Calculated properties

[rMGGAC] In4Al4PAs7 [R3m] (remark: doubtful: the run may have ended in a false, metastable or unconverged electronic or spin state): calculated smallest direct gap = 1.977 eV
[B1WC] ZrMo2O8 [C2/c], -0.8% uniaxial strain along [010]: calculated smallest direct gap = 4.371 eV
[r²SCAN+rVV10] Cd2ZnSe3 [Cmc21]: calculated smallest direct gap = 1.189 eV; vs expt.: Cd2ZnSe3 (alloy, P63mc): band gap 1.99 eV (295 K, photoluminescence)
[hybrid DFT (HSE06)] Li2SnF6 [P-31m]: calculated smallest direct gap = 7.887 eV
[GW (G₀W₀@HSE06)] Nb2Os3Sn2 [R3m]: calculated smallest direct gap = 1.005 eV
[HSE12s] Ba3SrZn2P2Sb2 [Pm], with the lattice vectors of Ba3SrZn2As2Sb2: calculated smallest direct gap = 1.138 eV
[GW (G₀W₀@PBEsol)] Rb2TeBr4 [I4/mmm]: calculated smallest direct gap = 3.935 eV
[DFT (PBEsol)] RbScGeBr3Cl3 [P1]: calculated smallest direct gap = 2.881 eV
[MN12-L] CdZn2S3 [I-4m2], +1.5% biaxial strain in the (001) plane: calculated smallest direct gap = 1.986 eV
[RS-DDH] zinc blende MgSe, +1.5% (001) biaxial strain: calculated smallest direct gap = 4.085 eV; vs expt.: unstrained MgSe (zinc blende, F-43m): band gap 4.05 eV (300 K)
[hybrid DFT (HSE06)] ordered CdS0.5Se0.5 [I41/amd], +0.75% (001) biaxial strain: calculated smallest direct gap = 1.421 eV, energy relative to the unstrained cell = 0.951 meV/atom, mean in-plane stress, positive in tension = 0.929 GPa
[MS-PBEl] Rb2SO2F4 [I4/mmm]: calculated smallest direct gap = 4.680 eV
[hybrid DFT (HSE06)] SnPbGe2Si8 [P1], -1.2% (010) biaxial strain: calculated smallest direct gap = 1.009 eV, energy relative to the unstrained cell = 3.581 meV/atom, mean in-plane stress, positive in tension = -2.114 GPa
[DFT (LDA)] Al5C3N [P63mc], +2% (0001) biaxial strain: calculated smallest direct gap = 1.497 eV
[DFT (r2SCAN)] LiCd2GaO4 [I-42m]: calculated smallest direct gap = 1.434 eV
[DFT (LDA)] K2HgSiS2Se2 [C2]: calculated smallest direct gap = 1.587 eV